{"formula": "scheelite-type CaMoO4", "sg": "I41/a", "xc": "HSE", "calculated smallest valence-to-conduction band separation at the same k-point [eV]": 4.87, "experimental value": "band gap 3.87 eV (powder, optical band gap)"}
{"formula": "GaCd3Ba", "sg": "I4mm", "xc": "r2SCAN+rVV10", "magnetic moment [μB per atom]": 0.00}
{"formula": "SrPb15Tm8Sb8O48", "sg": "P1", "case": "no spin", "xc": "r2SCANh", "mean atomic volume [Å³/atom]": 14.0}
{"formula": "Nb2CS MAX phase", "xc": "r2SCAN+rVV10", "mean atomic volume [Å³/atom]": 13.7}
{"formula": "Zr5Zn39", "sg": "C2/m", "xc": "r²SCAN", "formation energy [eV per atom]": -0.20}
{"formula": "zircon-type VScO4", "sg": "I41/amd", "case": "neutral Va_O, O-rich growth conditions", "xc": "r²SCAN", "ΔEf [eV]": 5.40}
{"formula": "alpha-AgSbS2", "sg": "Cc", "case": "spin-unpolarized", "xc": "r²SCAN", "formation energy [eV per atom]": -0.21, "experimental value": "AgSbS2 (phase not stated): formation enthalpy -103 kJ/mol (298 K, EMF)"}
{"formula": "ZnI2O6", "sg": "P21", "case": "(100) slab", "xc": "HSE06, as a correction to r2SCAN", "electron affinity χ calculated with HSE06 [eV]": 3.60, "IP (HSE06, most stable facet) [eV]": 8.52}